First-principles data

Task: estimate the PBEsol+DMFT result for InCoS2 (#166) (cell parameters taken from AuCoS2).
Answer: maximum long-time d-shell magnetic moment in the paramagnetic phase 0.033 μB, largest unscreened (instantaneous) d-shell local moment 1.290 μB and quasiparticle mass renormalisation 1.122

Task: estimate the DFT-HSE06 result for chalcopyrite copper aluminum ditelluride (-1.5% biaxial strain parallel to (001)).
Answer: theoretical E_gap 2.27 eV
In experiments on unstrained CuAlTe2 (I-42d), the band gap is 2.06 eV.

Task: estimate the DFT-r2SCAN result for C14H18Br2At2N2 (#2) (pressure: 1.5 GPa).
Answer: mean atomic volume 11.4 Å³/atom

Task: estimate the PBEsol+DMFT result for Ti5Mo3 (#123) (uniaxially strained by -2.25% along [001]).
Answer: maximum long-time d-shell magnetic moment in the paramagnetic phase 0.181 μB, largest unscreened (instantaneous) d-shell local moment 1.763 μB and quasiparticle mass renormalisation 1.170

Task: estimate the DFT-r2SCAN result for SiSn (#164) (uniaxially strained by -2% along [11-20]) (remark: doubtful).
Answer: theoretical E_gap 0.30 eV

Task: estimate the DFT-PBEsol result for Cd6Zn4Se2TeS7 (#6) (remark: doubtful: the gap is so narrow that the bands may be crossed or inverted).
Answer: theoretical E_gap 0.11 eV

Q: What does SevenNet-0 (machine-learned potential) give for Y3IrCuNiAl3 (#190)?
A: The Voigt–Reuss–Hill shear modulus is 22.19 GPa, the Young's modulus E in the Hill approximation is 61.71 GPa, the maximum zone-centre phonon frequency ω_max of the modelled cell is 295.4 cm-1, the E − E(P-6 ordering) is 3.078 meV atom⁻¹, the VRH Poisson's ratio is 0.390 and the polycrystalline longitudinal elastic wave velocity vl is 4.395 km/s.

Q: What does DFT-PBEsol give for Hf2SnGeO8 (I-4m2)?
A: The electron band mass is 0.41 m_0.

Task: estimate the TASK result for UCo4Sn (#216).
Answer: N(E) within ~0.2 eV of EF 1.050 states/eV per atom

Q: What does LC-ωPBE give for AgC4N3 (Ima2) (+1.6% biaxial strain in the (010) plane)?
A: The theoretical E_gap is 10.06 eV.

Task: estimate the DFT-r2SCAN result for MnCo4Te6 (#148) (under biaxial strain of -3% in the (0001) plane, other dimensions fixed) (remark: not the ground state; doubtful).
Answer: strain-induced change in total energy 19.62 meV atom⁻¹ and half-trace of the in-plane stress tensor (compression negative) -5.687 GPa

Q: What does LMBJ give for MgGeO3 (magnesium metagermanate) (#11) (uniaxially strained by -3% along [010]) (remark: doubtful)?
A: The hole eff. mass (directional harmonic avg.) is 4.342 m_0.

Q: What does rVV10 give for CBr3F (tribromofluoromethane) (#62) (pressure: 4.5 GPa)?
A: The mean atomic volume is 20.8 Å³/atom.

Task: estimate the DFT (LDA) result for Sc2MnNi3 (#65) (uniaxially strained by -0.8% along [001]).
Answer: magnetic moment per atom 0.64 μ_B/atom

Task: estimate the rVV10 result for PbRuO3 (#11) (pressure: 4 GPa).
Answer: mean atomic volume 13.1 Å³/atom

Task: estimate the DFT-r2SCAN result for RuPd4CoSi3 (Amm2).
Answer: mean atomic volume 13.5 Å³/atom